Computed values

Compound & Space group & Case & Functional & Remark & Theoretical band gap [eV] & experiment \\
\hline
ErPtAs & P6$_3$/mmc, hexagonal & - & r2SCAN meta-GGA & 4f levels left out & 0.00 & - \\
Ca$_3$Zn$_3$Te$_2$O$_{12}$ & Ia$\bar{3}$d, cubic & - & HSE06 hybrid DFT & - & 4.29 & - \\
stannic bromide & P2$_1$/c, monoclinic & - & DD-RSH-CAM with spin-orbit coupling & - & 5.08 & - \\
Ba2CaWO6 & I4/m & - & HSE06 hybrid DFT & - & 4.41 & band gap 3.6 eV (powder, diffuse reflectance) \\
Mg3MoO6 & R-3 & - & an optimally tuned hybrid with spin-orbit coupling & - & 4.44 & - \\
Ba6ThO8 & Fm-3m & - & DD-r²SCANH with spin-orbit coupling & - & 5.09 & - \\
ordered MgSe$_{0.5}$S$_{0.5}$ & P3m1, trigonal & - & r²SCAN+rVV10 & - & 3.51 & - \\
ordered Mg$_{0.5}$Hg$_{0.5}$Te & R3m, rhombohedral & - & r2SCAN meta-GGA & - & 0.60 & - \\
K$_4$CdAs$_2$ & R$\bar{3}$m, rhombohedral & - & HSE06+D3 & - & 1.36 & - \\
Sr$_3$SbAs$_2$ & P$\bar{6}$2m, hexagonal & - & r²SCAN+rVV10 & - & 0.07 & - \\
Al$_2$Ge$_2$O$_7$ & C2/c, monoclinic & start: r²SCAN & GW (G₀W₀@r²SCAN) & - & 7.01 & - \\
ScTe$_3$ & P2$_1$/m, monoclinic & - & HSE06 hybrid DFT & - & 0.00 & - \\
TiOsSi & Ima2, orthorhombic & - & r2SCAN meta-GGA & - & 0.00 & - \\
SrAuAs & P6$_3$/mmc, hexagonal & - & r2SCAN meta-GGA & - & 0.00 & - \\
ordered Mg$_{0.25}$Zn$_{0.75}$Se & P$\bar{4}$3m, cubic & - & HSE06 hybrid DFT & - & 2.69 & - \\
B2 calcium monotelluride & - & - & HSE06 hybrid DFT & - & 0.37 & CaTe (Fm-3m): optical gap 4.1 eV \\
Ti$_3$W(PO$_4$)$_6$ & R3, rhombohedral & - & HSE06 hybrid DFT & - & 3.95 & - \\
Zn5TeSe4 & I-4m2 & - & DD-RSH-CAM with spin-orbit coupling & - & 2.37 & - \\
K$_3$GdI$_3$Br$_3$ & R3, rhombohedral & - & HSE06 hybrid DFT & - & 4.66 & - \\
ordered Cs$_{0.5}$K$_{0.5}$ClO$_4$ & R$\bar{3}$m, rhombohedral & - & an optimally tuned hybrid with spin-orbit coupling & - & 10.93 & - \\
Lu$_5$Se$_2$S$_5$ & C2/m, monoclinic & - & r2SCAN meta-GGA & - & 0.00 & - \\
MnSbS$_3$ & C2/m, monoclinic & - & HSE06 hybrid DFT & - & 0.82 & - \\
chalcopyrite silver aluminum disulfide & I$\bar{4}$2d, tetragonal & - & HSE06 hybrid DFT & - & 3.17 & band gap 3.13 eV (chalcopyrite) \\
ZnAl2Te4 & I-4 & - & HSE06 hybrid DFT & - & 2.52 & - \\
MgTi$_4$Co$_5$ & P4/mmm, tetragonal & - & r2SCAN meta-GGA & - & 0.00 & - \\
KLiS & P4/nmm, tetragonal & - & HSE06 hybrid DFT & - & 4.16 & - \\
Cs2NaGdBr6 & Fm-3m & - & HSE06 hybrid DFT & - & 5.28 & - \\
Ca$_2$HfF$_8$ & C2/m, monoclinic & - & r²SCAN+rVV10 & - & 7.43 & - \\
ilmenite-type ZnSnO3 & R-3 & - & DD-RSH-CAM with spin-orbit coupling & - & 4.63 & optical gap 3.7 eV (at an unstated temperature, by optical absorption) \\
CdGa$_4$As$_4$Se & R3m, rhombohedral & - & r2SCAN meta-GGA & - & 0.75 & - \\
LiBaAs & P$\bar{6}$m2, hexagonal & - & HSE06 hybrid DFT & - & 1.22 & - \\
Zn$_3$BeSe$_4$ & I$\bar{4}$2m, tetragonal & - & HSE06+D3 & - & 3.13 & - \\